PW91 gives Al₂AsP [P-4m2, No. 115] a mean atomic volume of 22.5 A^3/atom. PET-OMat-S (machine-learned potential) gives Hg₂PBr [R3m, No. 160] a mean atomic volume of 31.6 A^3/atom. As measured, CuO (C2/c) has a volume of 10.13 Å³/atom (diffraction). LDA predicts that CuO [P4₂/mmc, No. 131] has a mean atomic volume of 10.5 A^3/atom. In the lab, HfN (Fm-3m) shows a volume of 11.53 Å³/atom (diffraction). PBEsol gives rock-salt HfN [Fm-3m] a mean atomic volume of 11.3 A^3/atom.